DFT-PBEsol gives Al3Pt (Pm-3n, cubic) (remark: without LO-TO splitting) a maximum zone-center phonon frequency (no LO-TO splitting) of 532 1/cm.
DFT-PBEsol predicts that InI (indium(I) iodide) (Cmcm, orthorhombic) has an electron effective mass of 0.19 mₑ.
HSE06@PBE predicts that LiF (lithium fluoride) (Fm-3m, cubic) (at a pressure of 6 GPa) has a calculated Eg^dir of 12.09 eV. In the lab, LiF (Fm-3m) at ambient pressure shows a band gap of 14.2 eV.
RPBE gives TaWAl4 (P4/mmm, tetragonal) a near-Fermi-level density of states (DOS, window half-width ≈ 0.2 eV) of 0.808 states/eV per atom.
PET-OMAD-S (machine-learned potential) predicts that NaSnN (P63mc, hexagonal) has an elastic constant C44 of 22.20 GPa, a Voigt-Reuss-Hill Poisson ratio ν_VRH of 0.210, an aggregate compressional wave velocity VP of 4.720 km s⁻¹, an aggregate shear-wave velocity VS of 2.860 km s⁻¹ and a Debye temperature (elastic) of 363.4 K.
DFT-r2SCAN predicts that vacancy-ordered double perovskite rubidium hexachloroplatinate (cell parameters taken from Cs2PtCl6) has a calculated Eg^dir of 2.281 eV.
DFT-PBEsol gives TiTa3Al2C2 (P3m1) an elastic constant C33 of 325.7 GPa, an elastic constant C44 of 150.7 GPa, a Voigt-Reuss-Hill Poisson ratio ν_VRH of 0.224, an aggregate compressional wave velocity VP of 6.052 km s⁻¹, an aggregate shear-wave velocity VS of 3.610 km s⁻¹ and a Debye temperature (elastic) of 494.0 K.
EAM (force field) gives D03 Cu3Al (at a pressure of 5 GPa) an average volume per atom of 11.0 Å3/atom.
Stillinger-Weber (force field) gives zincblende zinc sulphide (uniaxial strain ε = -1.6% along [111]) an average volume per atom of 19.7 Å3/atom. Experiment gives unstrained ZnS (F-43m) a volume of 19.78 Å³/atom (diffraction).
DFT-PBEsol predicts that BaCu2Se2 (I4/mmm, tetragonal) (biaxially strained by -1% in the (001) plane) has an average volume per atom of 20.4 Å3/atom. In experiments on unstrained BaCu2Se2 (I4/mmm), the volume is 21.52 Å³/atom (diffraction).
DFT-PBEsol predicts that ZrRuSb (F-43m, cubic) has a near-Fermi-level density of states (DOS, window half-width ≈ 0.2 eV) of 1.375 states/eV per atom, a Fermi-surface average of vF of 2.766 10⁵ m/s, a polycrystalline shear modulus in the Voigt-Reuss-Hill approximation of 49.69 GPa, an E_VRH of 134.3 GPa, an elastic constant C11 of 230.5 GPa and an elastic constant C12 of 111.3 GPa.
PW91 predicts that Ga2AlAs3 (I-4m2) has a calculated Eg^dir of 0.839 eV.
DFT-PBEsol predicts that CdCN2 (cadmium cyanamide) (R-3m, rhombohedral) (at a pressure of 20 GPa) has a calculated band gap Eg of 2.10 eV.
DFT-PBEsol gives ordered ZnS0.5Te0.5 (P3m1, trigonal) (ε_biax = -3% in the (0001) plane, all other strains zero) a mean nearest-neighbour (NN) spacing of 2.357 Å, a d_min(Te–first shell) of 2.521 Å and a distance from Te to its farthest first-shell neighbor of 2.593 Å.
PW91 predicts that cristobalite-type boron phosphate (I-4, tetragonal) (at a pressure of 3 GPa) has an electron effective mass of 0.58 mₑ.
DFT-PBE gives TiTaW2 (P4/mmm, tetragonal) a Debye temperature (elastic) of 276.0 K.
PET-OMAD-S (machine-learned potential) predicts that rocksalt strontium oxide (ε_biax = +2.25% in the (001) plane, all other strains zero) has a strain-induced change in total energy of 10.89 meV atom⁻¹ and an average in-plane normal stress (+ tensile, − compressive) of 4.333 GPa.
MACE-MPA-0 (machine-learned potential) gives ordered Hf0.5Zr0.5Ge0.5Si0.5 (P4/mmm, tetragonal) a frequency of the lowest Γ-point optical mode (negative values denote imaginary frequencies) of 79.06 1/cm.
GFN1-xTB (tight binding) gives BN (boron nitride) (Fmm2, orthorhombic) (biaxially strained by +0.5% in the (010) plane) a strain-induced change in total energy of 1.531 meV atom⁻¹ and an average in-plane normal stress (+ tensile, − compressive) of 5.225 GPa.
DFT-PBEsol gives beta-tin (I41/amd, tetragonal) (at a pressure of 6 GPa) a calculated band gap Eg of 0.00 eV. When Sn (I41/amd) at ambient pressure is measured, the band gap is 0 eV (a metal, no gap).
DFT-PBEsol predicts that Föppl-structure lithium peroxide (at a pressure of 3 GPa) has a (V − V0)/V0 of -3.542 %.
DFT-PBEsol gives ScAuAl (P63mc, hexagonal) an elastic constant C33 of 108.5 GPa, an elastic constant C44 of 52.55 GPa, a Voigt-Reuss-Hill Poisson ratio ν_VRH of 0.272, an aggregate compressional wave velocity VP of 4.670 km s⁻¹, an aggregate shear-wave velocity VS of 2.612 km s⁻¹ and a Debye temperature (elastic) of 330.7 K.
DFT-PBE gives Rh (rhodium metal) (Fm-3m, cubic) a near-Fermi-level density of states (DOS, window half-width ≈ 0.4 eV) of 1.467 states/eV per atom.
DFT-PBE gives ordered Sc0.5Al0.5N (P-4m2, tetragonal) an electron effective mass of 0.66 mₑ.
DFT-PBEsol predicts that ordered Ge0.5Si0.5C (R3m, rhombohedral) (biaxially strained by +1.6% in the (0001) plane) has an elastic constant C13 of 34.00 GPa, an elastic constant C33 of 440.3 GPa, an elastic constant C44 of 109.1 GPa, a strain-induced change in total energy of 8.564 meV atom⁻¹, an average in-plane normal stress (+ tensile, − compressive) of 7.347 GPa and a Voigt-Reuss-Hill Poisson ratio ν_VRH of 0.157.
DFT-r2SCAN gives ordered Ga0.5Al0.5N (P4/mmm, tetragonal) (cell parameters taken from ScAlN2) a calculated band gap Eg of 0.84 eV.
DFT-r2SCAN gives cubic Ag2O (Pn-3m) (at 3 GPa) an average volume per atom of 17.3 Å3/atom. As measured, Ag2O (Pn-3m) at ambient pressure has a volume of 17.98 Å³/atom (diffraction).
DFT-r2SCAN predicts that rock-salt TaC (Fm-3m) has a near-Fermi-level density of states (DOS, window half-width ≈ 0.2 eV) of 0.304 states/eV per atom, a Fermi-surface average of vF of 9.963 10⁵ m/s, a direction-averaged Drude plasma frequency of 8.437 eV and a ρ0λ averaged over transport directions of 7.005 10⁻¹⁶ Ω m². In the lab, it shows a plasma energy of 7.9 eV (fit to optical phase data).
DFT-PBE gives strontium carbide-I an average volume per atom of 19.3 Å3/atom. Measurements on it find a volume of 19.09 Å³/atom (diffraction).
optB88-vdW gives TiS (titanium monosulfide) (P-6m2, hexagonal) (remark: without LO-TO splitting) a maximum zone-center phonon frequency (no LO-TO splitting) of 367 1/cm.
WC gives Be2C (Fm-3m) (-1.6% biaxial strain in the (001) plane) a calculated Eg^dir of 4.075 eV.
DFT-PBEsol predicts that ZrTaNb2N4 (P-6m2, hexagonal) has a frequency of the lowest Γ-point optical mode (negative values denote imaginary frequencies) of 101.5 1/cm, a basal-plane ρe-ph at room temperature of 19.04 uOhm cm, a phonon-induced electrical resistivity in the c direction at room temperature of 52.12 uOhm cm, an e-ph coupling constant of 0.202 and a 300 K electron mean free path of 12.62 nm.